First-principles data

With evGW@r2SCAN, we obtain for MgZn3O4 (space group I-42m) (+1% uniaxial strain along [100], other dimensions held) a calculated band gap of 4.10 eV. As measured, MgZn3O4 (alloy, P63mc) has a band gap of 3.83 eV (film, optical absorption).

With DD-r2SCANH, we obtain for Bi1 Cd1 I1 S2 (space group C2/m, #12) a calculated band gap of 2.56 eV.

With HISS, we obtain for Rh2Cu3 (space group I4/mmm) (at 4 GPa) (remark: doubtful: it relaxed to a cell whose proportions differ from the given one's by over 8%) a calculated band gap of 0.00 eV.

Calculations on Ga6 La1 Pd1 (space group P4/mmm, #123) with BEEF-vdW yield a calculated band gap of 0.00 eV.

With HSE06 hybrid DFT, we obtain for MgZnS2 (space group R3m) a calculated band gap of 3.65 eV.

With HSE06 hybrid DFT, we obtain for Li2SnGeSe2S2 (space group Cm) a calculated band gap of 2.41 eV.

Calculations on Sn2Si3C4Ge (space group P3m1) (+1% uniaxial strain along [11-20]) with HSE06 hybrid DFT yield a calculated band gap of 0.00 eV.

Calculations on Sb4 Se3 (space group Pnma, #62) (0.5 GPa) with mBJ yield a calculated band gap of 1.34 eV.

Calculations on Ga2PAs (space group P3m1) (+2.25% shear strain between [11-20] and [1-100]) with PBE0-1/3 yield a calculated band gap of 2.67 eV. When unstrained Ga2PAs (alloy, F-43m) is measured, the band gap is 2.0 eV (300 K).

Calculations on Ag2 Ca1 (space group C2/m, #12) with OFR2 yield a calculated band gap of 0.00 eV.

Calculations on YScInN3 (space group P3m1) (-1% biaxial strain in the (0001) plane) with DD-RSH-CAM yield a calculated band gap of 2.24 eV.

Calculations on Hf1 O4 Sn1 (space group I-4m2, #119) with M08-SO yield a calculated band gap of 7.71 eV.